[r2SCAN+rVV10] IInPbSe (R3m): volume = 34.4 Å³/atom
[HSE06] Al3Ca2O6 (I-43m): volume = 16.5 Å³/atom
[r2SCAN+rVV10] AlO2Tl (R32): volume = 14.6 Å³/atom; vs measured: AlO2Tl (R-3m): volume = 14.90 Å³/atom (diffraction)
[r²SCAN] ordered Hf0.5Zr0.5As (R-3m): volume = 20.0 Å³/atom
[r2SCAN+U] Fe2O4Sr (Pnma): volume = 11.4 Å³/atom; vs measured: Fe2O4Sr (P21/c): volume = 14.32 Å³/atom (diffraction)
[HSE06] AlBO3 (Cc): volume = 10.0 Å³/atom; vs measured: AlBO3 (R-3c): volume = 7.91 Å³/atom (diffraction)
[r²SCAN] BS (R-3): volume = 14.4 Å³/atom
[r²SCAN] TiNiH3 (Cmcm): volume = 6.8 Å³/atom